{"compound": "CrCaF6", "space_group": "R-3", "method": "HSE06", "mean atomic volume [Å3/atom]": 16, "experimental value": "volume 14.54 Å³/atom (diffraction)"}
{"compound": "Ti2Zr2N3", "space_group": "R-3m", "method": "r2SCAN", "mean atomic volume [Å3/atom]": 12}
{"compound": "lithium nickel dioxide", "space_group": "C2/m", "method": "r2SCAN", "mean atomic volume [Å3/atom]": 8}
{"compound": "CuBS2", "space_group": "I-42d", "method": "r2SCAN", "mean atomic volume [Å3/atom]": 14}
{"compound": "Cu2MoSe4", "space_group": "I-42m", "method": "r2SCAN", "mean atomic volume [Å3/atom]": 24}
{"compound": "SnPtZr", "space_group": "P-62m", "method": "r2SCAN", "mean atomic volume [Å3/atom]": 20}
{"compound": "YPd4Al8", "space_group": "I4/mmm", "method": "r2SCAN", "mean atomic volume [Å3/atom]": 16}
{"compound": "NbCa6O8", "space_group": "Fm-3m", "method": "r2SCAN", "mean atomic volume [Å3/atom]": 14}
{"compound": "scheelite strontium tungsten oxide", "method": "HSE06", "mean atomic volume [Å3/atom]": 15}
{"compound": "Al2ZrGe", "space_group": "I4/mmm", "method": "OFR2", "mean atomic volume [Å3/atom]": 17}
{"compound": "B3 magnesium monosulfide", "method": "r2SCAN+rVV10", "mean atomic volume [Å3/atom]": 23, "experimental value": "MgS (Fm-3m): volume 17.61 Å³/atom (diffraction)"}
{"compound": "TiHoO3Cl", "space_group": "C2/m", "method": "r2SCAN+rVV10", "mean atomic volume [Å3/atom]": 14}
{"compound": "sodium yttrium sulfide", "space_group": "R-3m", "method": "r2SCAN", "mean atomic volume [Å3/atom]": 23, "experimental value": "volume 22.49 Å³/atom (302 K, diffraction)"}
{"compound": "Ba2CoGe2O7", "space_group": "P-421m", "method": "r2SCAN+U", "mean atomic volume [Å3/atom]": 16, "experimental value": "volume 16.32 Å³/atom (300 K, diffraction)"}
{"compound": "Sn2GaCo3", "space_group": "P6/mmm", "method": "r2SCAN", "mean atomic volume [Å3/atom]": 16}
{"compound": "ordered CdTe0.8Se0.2", "space_group": "R3m", "method": "r2SCAN+rVV10", "mean atomic volume [Å3/atom]": 33}